DFT results

When Y4N2Te3 (010) (space group C2/m) (thickness t = 6.1 Å) is calculated with HSE06, the theoretical smallest direct gap is 1.267 eV.
We ran PBEsol on bismuth trioxide (Bi2O3) (space group Pbcn) and found that its theoretical smallest direct gap is 2.061 eV. When Bi2O3 (β, tetragonal, P-421c) is measured, the band gap is 2.58 eV.
We ran PBEsol on scheelite-type scandium vanadate (001) (space group I41/a) (thickness t = 5.3 Å) and found that its theoretical smallest direct gap is 2.962 eV. When bulk ScVO4 (I41/amd) is measured, the optical gap is 3.49 eV (77 K, lowest band of the luminescence excitation spectrum).
When AlGaS2Se (010) (space group Cm) (thickness t = 9.3 Å) is calculated with WC (remark: doubtful: the cells may differ in a second way, such as a distortion that only some of them made, so their differences needn't come from the stated change), the theoretical smallest direct gap is 2.301 eV.
We ran HSE12s on ordered Mg0.5Cd0.5Te (110) (space group Pmc21) (thickness t = 15.8 Å) and found that its theoretical smallest direct gap is 2.621 eV.
When the (11-20) facet of cesium rubidium cadmium phosphide CsRbCd2P2 (space group P-3m1) (thickness t = 4.4 Å) is calculated with HISS, the theoretical smallest direct gap is 1.707 eV.
We ran r2SCAN+rVV10 on the scandium thallium sulfide ScTl5S4 (space group C2/m) and found that its theoretical smallest direct gap is 1.702 eV.
We ran optB88-vdW on a nanosheet of TiZr2S4Se2 (space group Cm) (N = 2 layers) and found that its theoretical smallest direct gap is 0.568 eV.